How well do first-principles methods describe C4H6ClLiN2 (Pca21)?

Volume: expt.: 13.21 Å³/atom (170 K, diffraction) | calculated: r²SCAN+rVV10 12.15 Å³/atom